Computed values

Task: estimate the DFT-r2SCAN result for TiTaAl2 [Pmmm].
Answer: E_form -0.38 eV atom⁻¹

Task: estimate the LDA (VWN) result for WHfCN [P4/mmm] (on the lattice of TiHfCN).
Answer: computed E_gap 0.00 eV

Q: What does MACE-MPA-0+D3(BJ) (machine-learned potential) give for Na2Se [P6_3/mmc] (at 0.5 GPa)?
A: The Hill-averaged shear modulus GH is 15.68 GPa, the E_VRH is 40.89 GPa, the elastic constant C11 is 66.99 GPa, the elastic constant C12 is 46.54 GPa, the elastic constant C13 is 18.95 GPa and the elastic constant C33 is 37.86 GPa.

Task: estimate the DFT-PBEsol result for Si2GeO6 [C222].
Answer: electron effective mass m* 0.53 m_e

Q: What does SCAN give for MgSnZn2O4 [C2/m] (at 4 GPa)?
A: The computed minimum direct band gap is 1.428 eV.

Q: What does DFT-PBEsol give for C3GeSi6 [R3m]?
A: The mean atomic volume is 13.8 A^3/atom.

Task: estimate the DFT-PBE result for L12 PdCu3 [Pm-3m] (started as P4/mmm (form 2)).
Answer: mean atomic volume 12.9 A^3/atom
In the lab, it shows a volume of 12.56 Å³/atom (diffraction).

Task: estimate the PET-OMat-S (machine-learned potential) result for ordered W0.5Mo0.5N [P-3m1] (+1.5% uniaxial strain along [0001]).
Answer: total energy per atom referenced to zero strain 4.764 meV per atom and uniaxial stress (tension positive) 9.514 GPa